Computed values

HfNbTi2O8 (Cmmm) was studied in DFT (PBEsol), where its net magnetization equals 0.1 μB per atom.
Within BLYP, orthorhombic MnCoNi$_2$ (Pmmm, No. 47) ([010] axis strained uniaxially by +0.75%) is found to have a net magnetization of 1.5 μB per atom.
SnFeGe (Ima2) (spins alternating (110) planes) was studied in r2SCAN meta-GGA, where its net magnetization equals 0.0 μB per atom.
NiAs-type CrSb (P63/mmc) was studied in DFT (PBE), where its net magnetization equals 1.4 μB per atom.
monoclinic PdFe$_2$ (C2/m, No. 12) was studied in DFT (PBEsol) (remark: not the ground state), where its net magnetization equals 0.0 μB per atom.
Within DFT (PBEsol), orthorhombic MgFeO$_2$ (Pmmm, No. 47) (ε$_{biax}$ = +1% in the (001) plane, all other strains zero) is found to have a net magnetization of 0.0 μB per atom.
monoclinic MnPTe$_3$ (C2/m, No. 12) was studied in HSEsol, where its net magnetization equals 0.9 μB per atom.
Within DFT (PBE), tetragonal Fe$_5$Co$_2$PdNi$_2$ (P4/mmm, No. 123) ([001] axis strained uniaxially by -1.5%) is found to have a net magnetization of 1.9 μB per atom.
monoclinic Co$_3$Ni (P2/m, No. 10) ([001] axis strained uniaxially by +1.5%) was studied in r2SCAN meta-GGA, where its net magnetization equals 1.5 μB per atom.
Within DFT (PBE), tetragonal LiLaRu$_2$O$_6$ (P4/mmm, No. 123) (under an applied pressure of 5 GPa) (remark: doubtful) is found to have a net magnetization of 0.1 μB per atom.
tetragonal La$_2$RuCuSb$_4$ (P-4m2, No. 115) (ε$_{biax}$ = +1% in the (100) plane, all other strains zero) was studied in DFT (PBE), where its net magnetization equals 0.0 μB per atom.
hexagonal YNi$_5$ (P6/mmm, No. 191) ((0001)-plane biaxial strain: +3%) was studied in TPSS, where its net magnetization equals 0.2 μB per atom.
Within r2SCAN meta-GGA, cubic MnHf$_3$O$_4$F$_6$ (Fm-3m, No. 225) is found to have a net magnetization of 0.0 μB per atom.
hexagonal Cs$_2$KNi$_3$F$_9$ (P6$_3$/mmc, No. 194) was studied in r2SCAN meta-GGA, where its net magnetization equals 0.0 μB per atom.
monoclinic CdMnSe$_2$ (C2/m, No. 12) ((010)-plane biaxial strain: -0.5%) was studied in DFT (PBEsol), where its net magnetization equals 0.0 μB per atom.
rhombohedral Cr$_3$GeN (R-3m, No. 166) (at the lattice parameters of Cr$_3$SnN) was studied in DFT (PBE), where its net magnetization equals 0.0 μB per atom.
Within DFT (PBEsol), rhombohedral Mn$_3$FeSi$_4$ (R3, No. 146) (+3% shear deformation between [1-100] and [11-20]) is found to have a net magnetization of 0.3 μB per atom.
tetragonal VF$_2$ (P4$_2$/mnm, No. 136) was studied in DFT (PBEsol), where its net magnetization equals 1.0 μB per atom.
Fe3Ni2 (P4/mmm) was studied in WC, where its net magnetization equals 1.8 μB per atom. Experiment gives Fe0.6Ni0.4 (alloy, Fm-3m) a saturation moment per atom of 1.8 μB (experimental value quoted from Swartzendruber et al.).
tetragonal PdFeZn$_2$ (P4/mmm, No. 123) was studied in r2SCAN meta-GGA, where its net magnetization equals 0.6 μB per atom.
Within revPBE, tetragonal MnSe (I-4m2, No. 119) is found to have a net magnetization of 0.0 μB per atom.
Within LDA (VWN), FeOCl (P2/c) is found to have a net magnetization of 0.0 μB per atom.
Within LAK, tetragonal Ba$_2$FeTaO$_6$ (P4/mmm, No. 123) is found to have a net magnetization of 0.5 μB per atom.
Within DFT (PBEsol), cubic CoPtAgAl (F-43m, No. 216) (remark: doubtful) is found to have a net magnetization of 0.2 μB per atom.
monoclinic Co$_5$PdNi (Cm, No. 8) was studied in DFT (PBE), where its net magnetization equals 1.3 μB per atom.
monoclinic Li$_3$Co$_2$NbO$_6$ (C2/m, No. 12) was studied in DFT (PBEsol), where its net magnetization equals 0.5 μB per atom.
CaTiCl5 (C2/c) was studied in DFT (PBEsol), where its net magnetization equals 0.1 μB per atom.
Within DFT (PBEsol), MnSnTa2O8 (C2/m) (spins ferromagnetic) is found to have a net magnetization of 0.4 μB per atom.
trigonal MnVCS (P3m1, No. 156) ((0001)-plane biaxial strain: -1.2%) was studied in DFT (PBEsol), where its net magnetization equals 0.3 μB per atom.
Within PBE+U, trigonal KFeW$_2$O$_8$ (P-3m1, No. 164) is found to have a net magnetization of 0.0 μB per atom.
Within HSE06 hybrid DFT, monoclinic TiFeTe$_4$ (P2/m, No. 10) (remark: not the ground state) is found to have a net magnetization of 0.4 μB per atom.
Within LDA (VWN), L10 PdMn (P4/mmm) (remark: not the ground state) is found to have a net magnetization of 2.2 μB per atom.